[r²SCAN] Y3Sc2InN6 in P2/m, no. 10, magnesium substitutional on scandium, 1 out of 4: length of lattice vector a = 5.805 Å, b = 3.361 Å, lattice parameter c = 8.212 Å, average bond length at the dopant site (6 nearest neighbors) = 2.404 Å, relative variation of the volume per atom = -0.061 %
[PBE+D3(BJ)] Hf5S8Se2 in P-3m1: length of lattice vector a = 3.626 Å, lattice parameter c = 29.06 Å
[PBEsol] Al8Te4Se3S, nanosheet: harmonic average of the effective mass of holes over crystal directions = 0.216 mₑ
[PBEsol+D3] Hg2ZnTe2S in Cm: average volume per atom = 27.6 Å3/atom
[r²SCAN+D3(BJ)] ordered GaSe0.75S0.25 in Cm, no. 8, nanosheet, 1 monolayer: cleavage energy Ecl = 0.26 J m-2
[rev-vdW-DF2] Ge2SeS in Pmc21, sheet, 1 layer: IP = 4.79 eV; vs experiment: Ge2SeS (alloy, Pnma): ionisation energy = 5.6 eV (XPS)
[PET-OMat-S (machine-learned potential)] phenacite-type germanium nitride, (0001) face, film thickness 6.2 Å: surface energy σ = 1.88 J m-2
[PBE] InGa2Al2Sb5 in Cm, no. 8, neutral antisite aluminum on the gallium sublattice (site 2 of 2), supercell size: 30 atoms: computed HOMO-LUMO gap = 0.000 eV
[PBE+D3(BJ)] ordered MoSe1.5Te0.5 in Pmm2, no. 25, neutral tellurium vacancy, 24-atom simulation cell, with respect to the elemental phases: E_f = 2.61 eV
[PBEsol] ordered ZnS0.5Te0.5 in P3m1, no. 156, neutral antisite tellurium on the sulfur sublattice, supercell size: 36 atoms: computed HOMO-LUMO gap = 0.333 eV
[r²SCAN] Zr2Ag, (001) film, about 12 Å thick: N(E) within ~0.2 eV of EF = 1.232 states/eV per atom
[r²SCAN] TiVO4 in Pnc2: calculated density = 4.525 g/cm³, mean nearest-neighbour (NN) spacing = 1.876 Å, length of lattice vector a = 4.845 Å, b = 4.501 Å, lattice parameter c = 5.479 Å, mean interatomic distance between titanium and its 7 nearest neighbouring atoms = 2.123 Å
[HSE06@PBE] WMoSeTe3 in P3m1, no. 156, sulfur substitutional on selenium, 1 out of 4: computed max. energy gap near EF = 0.969 eV, computed HOMO-LUMO gap = 0.969 eV
[SevenNet-l3i5+D3(BJ) (machine-learned potential)] ordered Zr0.5Ti0.5O2 in I-4m2, no. 119, (100) face, film thickness 7.8 Å: surface energy σ = 0.87 J m-2
[PBE] K3RbPd6Te8 in C2, no. 5: harmonic average of the effective mass of holes over crystal directions = 0.706 mₑ, ΔE_mix vs. Fddd Rb2Pd3Te4 and Fddd K2Pd3Te4 = 0.642 meV/atom
[PBEsol] CrB-type ThIr, cadmium substitutional on iridium, 1 out of 12: ΔE_sub = 1.88 eV
[PBEsol] VC in Immm: length of lattice vector a = 2.908 Å, b = 2.912 Å, lattice parameter c = 4.118 Å, calculated density = 5.997 g/cm³, mean nearest-neighbour (NN) spacing = 2.057 Å, mean interatomic distance between vanadium and its 6 nearest neighbouring atoms = 2.058 Å; vs experiment: VC (NaCl type, Fm-3m): density = 5.81 g/cm³ (theoretical density)
[HSE06@PBE] InAl2PAs2 in I-4m2, no. 119, (100) face, film thickness 6.1 Å: conduction band minimum below the vacuum level = 4.77 eV
[HSE06@PBE] BiSb3Se2Te4, neutral tellurium vacancy (site 1 of 4) in a sheet, supercell size: 20 atoms: computed max. energy gap near EF = 0.655 eV, computed HOMO-LUMO gap = 0.655 eV
[PBE] AgSe in F-43m, no. 216, (110) face, film thickness 10.3 Å: work function Φ = 5.76 eV
[LDA] LaTeF in P4/nmm, no. 129 (remark: doubtful: it includes the strain energy of another functional's geometry): enthalpy of formation = -2.85 eV per atom
[PBE] tantalum pentoxide in Cmmm, no. 65, (010) face, film thickness 19.7 Å: surface energy σ = 0.60 J m-2
[PBE+SOC] LiFeP in P4/nmm: N(E) within ~0.4 eV of EF = 0.491 states/eV per atom
[rVV10] Zr2SnMoTe8 in P2/m (remark: not the ground state): calculated density = 6.255 g/cm³, mean nearest-neighbour (NN) spacing = 2.871 Å, length of lattice vector a = 7.277 Å, b = 3.884 Å, lattice parameter c = 13.56 Å, lattice angle β of the conventional cell = 100.9 °